DFT results

intermetallic Sr2Mg11Cd6 (space group No. 166) / r2SCAN / solar absorptivity of a planar surface: 23 % / quasi-static Q_LSPR (−ε_1/ε_2) at 350 nm: 2.07 / reflectance (350 nm): 76 % / visible light transmission (VLT) at 10 nm film thickness: 23 % / reflectivity difference ΔR between polarisations at λ = 350 nm: 2 points / ratio of the two largest principal plasma energies (smaller/larger): 0.98
Pd2B (palladium boride) (space group No. 141) / PBEsol / volume: 12.5 A^3/atom; vs measured: Pd2B (Pnnm): volume 12.47 Å³/atom (diffraction)